Computed values

Q: What does GW (G₀W₀@HSE06) give for NaP3O8 in C2/m (-3% [001] uniaxial strain, lateral dimensions fixed)?
A: The theoretical band gap is 8.73 eV.

Q: What does HISS give for Mn2SmGe2 in I4/mmm?
A: The theoretical band gap is 0.00 eV.

Task: estimate the DFT (r2SCAN) result for YFeIn in C2/m (at 6 GPa).
Answer: theoretical band gap 0.00 eV

Task: estimate the DFT (r2SCAN) result for Mo2ZrSe8 in C2/m.
Answer: theoretical band gap 0.00 eV

Q: What does ωB97X give for CdI2-type HfSe2 (+2.25% shear deformation between [11-20] and [1-100])?
A: The theoretical band gap is 5.21 eV.
As measured, unstrained HfSe2 (P-3m1) has a band gap of 1.1 eV.

Task: estimate the rVV10 result for C22H25Br2NO2S2Sn in P-1.
Answer: theoretical band gap 1.59 eV

Task: estimate the hybrid DFT (HSE06) result for Ga3Ir2Fe in P4/mmm (in the FeCo2Ga3 lattice).
Answer: theoretical band gap 0.00 eV

Q: What does RS-DDH give for SeOH2 in Pca21 (at 6 GPa)?
A: The theoretical band gap is 3.23 eV.

Q: What does r2SCAN-L give for AlNi in P213?
A: The theoretical band gap is 0.00 eV.
Experimentally, AlNi (CsCl structure, Pm-3m) has a band gap of 0 eV (metallic, no gap).

Q: What does DD-RSH-CAM give for HfCaN2 in P4/nmm?
A: The theoretical band gap is 3.12 eV.

Q: What does HSE06+D3 give for CO2-III in Cmce?
A: The theoretical band gap is 8.33 eV.

Q: What does vdW-DF-cx give for InYCl6 in C2/c?
A: The theoretical band gap is 3.45 eV.